tetragonal AuSbO4 [I-4] was studied in HSE06+BSE, where its binding energy E_bind of the lowest momentum-direct exciton equals 1.638 eV and its energy of the lowest optically active exciton equals 3.030 eV. Within HSE06+BSE, CsYSeTe [R3m] (on the lattice of CsAcSeTe) is found to have a binding energy E_bind of the lowest momentum-direct exciton of 0.475 eV and an energy of the lowest optically active exciton of 2.503 eV. tetragonal K3H2F [I4/mmm] was studied in G0W0+BSE, where its binding energy E_bind of the lowest momentum-direct exciton equals 1.337 eV, its energy of the lowest optically active exciton equals 5.846 eV and its n at 589 nm including e–h interaction equals 1.599. Within HSE06+BSE, orthorhombic CsBi2F7 [Cmmm] (at 7.5 GPa) is found to have a binding energy E_bind of the lowest momentum-direct exciton of 1.060 eV, an energy of the lowest optically active exciton of 3.965 eV and a n at 589 nm including e–h interaction of 1.925. trigonal S [P3_221] was studied in HSE06+BSE, where its binding energy E_bind of the lowest momentum-direct exciton equals 0.761 eV, its energy of the lowest optically active exciton equals 2.981 eV and its n at 589 nm including e–h interaction equals 2.612. When S (Fddd) is measured, the refractive index is 2.038 (native sulphur). tetragonal Ba4Hf3O10 [I4/mmm] was studied in HSE06+BSE, where its binding energy E_bind of the lowest momentum-direct exciton equals 0.468 eV, its energy of the lowest optically active exciton equals 4.844 eV and its n at 589 nm including e–h interaction equals 2.119. CdSiF6 [R-3] (-2% biaxial strain in the (10-10) plane) was studied in HSE06+BSE, where its binding energy E_bind of the lowest momentum-direct exciton equals 1.649 eV, its energy of the lowest optically active exciton equals 6.440 eV and its n at 589 nm including e–h interaction equals 1.476. monoclinic LiO [C2/m] (-3.6% uniaxial strain along [010]) was studied in HSE06+BSE, where its binding energy E_bind of the lowest momentum-direct exciton equals 2.741 eV and its energy of the lowest optically active exciton equals 4.181 eV. KNa2TlBr3Cl [Pm] was studied in HSE06+BSE, where its binding energy E_bind of the lowest momentum-direct exciton equals 0.767 eV, its energy of the lowest optically active exciton equals 3.827 eV and its n at 589 nm including e–h interaction equals 2.074. Within HSE06+BSE, tetragonal NbAsO5 [P4/n] is found to have a binding energy E_bind of the lowest momentum-direct exciton of 1.219 eV and a n at 589 nm including e–h interaction of 2.069. delafossite CuAlO2 [R-3m] (-0.8% uniaxial strain along [11-20]) was studied in HSE06+BSE, where its binding energy E_bind of the lowest momentum-direct exciton equals 0.539 eV, its energy of the lowest optically active exciton equals 3.577 eV and its n at 589 nm including e–h interaction equals 2.474. h-BN [P6_3/mmc] (-0.75% uniaxial strain along [1-100]) was studied in G0W0+BSE, where its binding energy E_bind of the lowest momentum-direct exciton equals 0.850 eV, its energy of the lowest optically active exciton equals 5.795 eV and its n at 589 nm including e–h interaction equals 2.106. When unstrained BN (3-coordinated, P63/mmc) is measured, the refractive index is 1.952 (at 589 nm, mean over crystal directions). When unstrained BN (hexagonal, P63/mmc) is measured, the exciton binding energy is 130 meV. ceria (CeO2) was studied in HSE06+BSE (remark: doubtful), where its binding energy E_bind of the lowest momentum-direct exciton equals 0.427 eV, its energy of the lowest optically active exciton equals 3.231 eV and its n at 589 nm including e–h interaction equals 2.730. In the lab, it shows a refractive index of 2.18 (at 550 nm). Within G0W0+BSE, Cs2KCuF6 double perovskite (-1.6% biaxial strain in the (111) plane) is found to have a binding energy E_bind of the lowest momentum-direct exciton of 4.907 eV and an energy of the lowest optically active exciton of 4.798 eV. Within HSE06+BSE, monoclinic LuSeO3F [P2_1/m] (on the lattice of InSeO3F) (remark: doubtful) is found to have a binding energy E_bind of the lowest momentum-direct exciton of 1.166 eV, an energy of the lowest optically active exciton of 4.212 eV and a n at 589 nm including e–h interaction of 1.851. Within HSE06+BSE, trigonal CsLaS2O8 [P-3m1] (remark: doubtful) is found to have a binding energy E_bind of the lowest momentum-direct exciton of 1.788 eV, an energy of the lowest optically active exciton of 5.135 eV and a n at 589 nm including e–h interaction of 1.625. Within HSE06+BSE, ZrO2 [P42/nmc] is found to have a binding energy E_bind of the lowest momentum-direct exciton of 0.453 eV, an energy of the lowest optically active exciton of 5.402 eV and a n at 589 nm including e–h interaction of 2.272. In experiments on ZrO2 (tetragonal, P42/nmc), the refractive index is 2.05 (film, visible region, approximate). CsH2I [Pmmn] (+2.4% biaxial strain in the (001) plane) was studied in G0W0+BSE, where its binding energy E_bind of the lowest momentum-direct exciton equals 1.223 eV, its energy of the lowest optically active exciton equals 5.298 eV and its n at 589 nm including e–h interaction equals 1.776. Within HSE06+BSE, rhombohedral LuC3O6H3 [R3m] (remark: doubtful) is found to have a binding energy E_bind of the lowest momentum-direct exciton of 2.228 eV and a n at 589 nm including e–h interaction of 1.779. TeO2 [Fdd2] (+4.5% shear strain between [100] and [010]) was studied in HSE06+BSE, where its binding energy E_bind of the lowest momentum-direct exciton equals 0.691 eV, its energy of the lowest optically active exciton equals 4.457 eV and its n at 589 nm including e–h interaction equals 2.304. When unstrained TeO2 (P41212) is measured, the refractive index is 2.35. reidite (ZrSiO4) [I41/a] was studied in HSE06+BSE, where its binding energy E_bind of the lowest momentum-direct exciton equals 0.924 eV, its energy of the lowest optically active exciton equals 5.137 eV and its n at 589 nm including e–h interaction equals 2.031. As measured, ZrSiO4 (zircon, I41/amd) has a refractive index of 1.923 (at 589.3 nm, 293 K). monoclinic Y2TaNbO8 [P2] was studied in HSE06+BSE, where its binding energy E_bind of the lowest momentum-direct exciton equals 1.144 eV, its energy of the lowest optically active exciton equals 4.963 eV and its n at 589 nm including e–h interaction equals 2.216. Within HSE06+BSE, monoclinic SrHfV2O8 [C2/m] (+1.5% uniaxial strain along [001]) is found to have a binding energy E_bind of the lowest momentum-direct exciton of 1.363 eV, an energy of the lowest optically active exciton of 3.449 eV and a n at 589 nm including e–h interaction of 2.031. Within HSE06+BSE, monoclinic BaWO4 [P2_1/m] is found to have a binding energy E_bind of the lowest momentum-direct exciton of 0.813 eV, an energy of the lowest optically active exciton of 3.050 eV and a n at 589 nm including e–h interaction of 2.208. When BaWO4 (I41/a) is measured, the refractive index is 1.84.